Calculated properties

- Rb$_2$Mn$_3$F$_{12}$ in R$\bar{3}$m: r2SCAN+U energy of formation -2.8 eV per atom
- CeNi2 in Fd-3m: DFT-PBE energy of formation -0.4 eV per atom
- Tl2Te in R-3m: r2SCAN+rVV10 energy of formation -0.3 eV per atom [expt.: Tl2Te (C2/c): formation enthalpy -80.3 kJ/mol, or -0.277 eV/atom (298 K)]
- FeAuAl$_3$ in P3m1: DFT (r2SCAN) energy of formation -0.3 eV per atom
- potassium metasilicate in C2/m: r2SCAN+rVV10 energy of formation -2.5 eV per atom [expt.: K2SiO3 (phase not stated): formation enthalpy -1545.1 kJ/mol (298 K)]
- MnFe$_2$Co$_3$ in P$\bar{6}$2m: DFT (r2SCAN) energy of formation 0.1 eV per atom
- Cs2H2S3O11 in C2: r2SCAN+rVV10 energy of formation -1.6 eV per atom
- ThSn$_2$ in Cmcm: DFT (r2SCAN) energy of formation -0.6 eV per atom
- Heusler Co2MnSb in Fm-3m: DFT-PBE energy of formation -0.1 eV per atom
- FrFeSn$_2$O$_6$ in P$\bar{3}$1m: r2SCAN+U energy of formation -1.8 eV per atom
- ferrous oxide in P4$_2$/mmc: DFT (r2SCAN) energy of formation -1.3 eV per atom [expt.: FeO (Fm-3m): formation enthalpy -272 kJ/mol, or -1.41 eV/atom (powder, tabulated thermochemical value)]
- Tl$_2$GeBr$_6$ in Fm$\bar{3}$m: r2SCAN+rVV10 energy of formation -0.8 eV per atom
- SrMgVN3 in Cc: DFT (r2SCAN) energy of formation -1.2 eV per atom
- Cs2NiSnCl6 in Fm-3m: r2SCAN+rVV10 energy of formation -1.7 eV per atom
- ordered Hf$_{0.5}$Zr$_{0.5}$N in P6$_3$/mmc: DFT (r2SCAN) energy of formation -2.0 eV per atom
- K$_2$CuAuCl$_6$ in C2/m: HSEsol energy of formation -1.1 eV per atom
- Na$_2$ZnIn$_2$S$_5$ in P$\bar{1}$: r2SCAN+rVV10 energy of formation -1.0 eV per atom
- MnZn$_3$ in C222: DFT-PBE energy of formation 0.2 eV per atom
- KPtBi in P213: DFT (r2SCAN) energy of formation -0.4 eV per atom
- U$_3$Pt$_3$Ga$_8$ in C2/m: DFT (r2SCAN) energy of formation -0.6 eV per atom
- LiTaNi2Sb2 in I-42d: DFT (r2SCAN) energy of formation -0.5 eV per atom
- LaDyRh$_2$ in Fm$\bar{3}$m: DFT-PBE energy of formation -0.7 eV per atom
- Mn3Fe2F12 in R-3c: r2SCAN+U energy of formation -2.7 eV per atom
- SbOCl$_3$ in I$\bar{4}$3m: r2SCAN+D4 energy of formation -1.0 eV per atom
- GaWCl$_6$ in P2$_1$/m: r2SCAN+U+rVV10 energy of formation -1.2 eV per atom
- Zr$_3$Ti$_2$Al$_3$ in P6$_3$/mcm: DFT (r2SCAN) energy of formation -0.4 eV per atom
- alpha-gadolinium sesquisulfide: r2SCAN+rVV10 energy of formation -2.4 eV per atom
- UW$_4$C$_4$ in I4/m: DFT (r2SCAN) energy of formation -0.2 eV per atom
- FeAs$_2$O$_7$ in C2: r2SCAN+U energy of formation -1.3 eV per atom
- SrHf$_3$O$_6$F$_2$ in P2/c: r2SCAN+rVV10 energy of formation -3.9 eV per atom
- Ba$_6$NiHgSn in Immm: DFT (r2SCAN) energy of formation -0.3 eV per atom
- LuUB8 in Cmmm: DFT (r2SCAN) energy of formation -0.6 eV per atom